{"compound": "zinc gallium aluminum oxide (Zn2GaAl3O8)", "space_group": "Cm, monoclinic", "system": "-2% uniaxial strain along [001]", "method": "PBE", "cell volume per atom [Å^3/atom]": 10.3}
{"compound": "SnGeSi8", "space_group": "R3m", "method": "PBE", "cell volume per atom [Å^3/atom]": 22.1}
{"compound": "Y2RhZn intermetallic", "space_group": "P4/mmm, tetragonal", "system": "+3% biaxial strain in the (001) plane", "method": "WC", "cell volume per atom [Å^3/atom]": 21.0}
{"compound": "boron nitride", "space_group": "Fmm2, orthorhombic", "system": "-2.4% biaxial strain in the (010) plane", "method": "rev-vdW-DF2", "cell volume per atom [Å^3/atom]": 8.5, "experimental value": "unstrained BN (F-43m): volume 5.91 Å³/atom (diffraction)"}
{"compound": "WAl", "space_group": "P-6m2", "method": "EAM (force field)", "remark": "doubtful: it relaxed to a cell whose proportions differ from the given one's by over 8%", "cell volume per atom [Å^3/atom]": 17.4}
{"compound": "hafnium titanium silicide (HfTi3Si4)", "space_group": "Pmmm, orthorhombic", "method": "PBE", "cell volume per atom [Å^3/atom]": 15.4}
{"compound": "La3Ag", "space_group": "P63/mmc", "system": "at 1 GPa", "method": "PBEsol", "cell volume per atom [Å^3/atom]": 28.2}
{"compound": "SrCaHfTiO6", "space_group": "F-43m, cubic", "method": "PET-OMat-S (machine-learned potential)", "cell volume per atom [Å^3/atom]": 13.0}
{"compound": "SbTaO4", "space_group": "Cmmm, orthorhombic", "method": "MACE-MPA-0 (machine-learned potential)", "cell volume per atom [Å^3/atom]": 14.1, "experimental value": "SbTaO4 (Pnna): volume 13.37 Å³/atom (diffraction)"}
{"compound": "Mo3ReSe8", "space_group": "Pmm2", "method": "r²SCAN+rVV10", "cell volume per atom [Å^3/atom]": 20.6}
{"compound": "Mg2ZnAs2", "space_group": "I4/mmm", "method": "PBE", "cell volume per atom [Å^3/atom]": 23.7}
{"compound": "barium aluminum tantalate", "space_group": "Fm-3m, cubic", "method": "PBE", "cell volume per atom [Å^3/atom]": 13.0}